{"formula": "Cu2HgTiSe4", "sg": "I-42m", "xc": "r2SCAN", "volume [Å³/atom]": 23.3}
{"formula": "hexagonal U3O8", "xc": "r2SCAN", "volume [Å³/atom]": 15.1, "experiment": "U3O8 (C222): volume 15.08 Å³/atom (diffraction)"}
{"formula": "Cs5AgNi2Al2O10", "sg": "Fmm2", "xc": "r2SCAN+U", "volume [Å³/atom]": 22.4}
{"formula": "YAgTe2", "sg": "R3m", "xc": "HSE06", "volume [Å³/atom]": 32.3}